| Formula | Space group | Case | Functional | Average volume per atom [A^3/atom] | observed |
|---|---|---|---|---|---|
| Ni₃CoGe₂ | P4mm, no. 99 | biaxially strained by +2.4% in the (001) plane | DFT (PBEsol) | 12 | - |
| CrTi₂CN₂ | Fmm2, no. 42 | at p = 8 GPa | PET-OMat-S (machine-learned potential) | 9 | - |
| Y3Cd4Al2 | C2/m | - | HSE06 hybrid DFT | 24 | - |
| C₁₂H₂₄MnN₆O₂S₄ | P2₁/c, no. 14 | at p = 4 GPa | r2SCAN+D3(BJ) | 9 | C12H24MnN6O2S4 (P21/c) at ambient pressure: volume 10.80 Å³/atom (200 K, diffraction) |
| TiAg₃F₇ | Cm, no. 8 | - | DFT (PBEsol) | 14 | - |
| CdHg₂O₃ | Cmc2₁, no. 36 | - | rMS-RPBEl | 18 | - |
| AlAg₆Co | P4/mmm, no. 123 | biaxially strained by +0.75% in the (001) plane | DFT (PBEsol) | 16 | - |
| scrutinyite-type tin dioxide | - | uniaxial strain ∥ [001]: +2.4% | HSE06 hybrid DFT | 12 | unstrained SnO2 (P42/mnm): volume 11.91 Å³/atom (diffraction) |
| BNH₅Br | Cmc2₁, no. 36 | - | HSE06+D3 | 11 | - |
| ThLi₂As₂ | P3̄m1, no. 164 | - | DFT (PBEsol) | 22 | - |
| GaAlAg₂Mg₁₂ | Cmmm, no. 65 | biaxially strained by +1% in the (001) plane | DFT (PBEsol) | 21 | - |
| Hg₆S₃Se₂Te | R3m, no. 160 | - | Stillinger-Weber (force field) | 27 | - |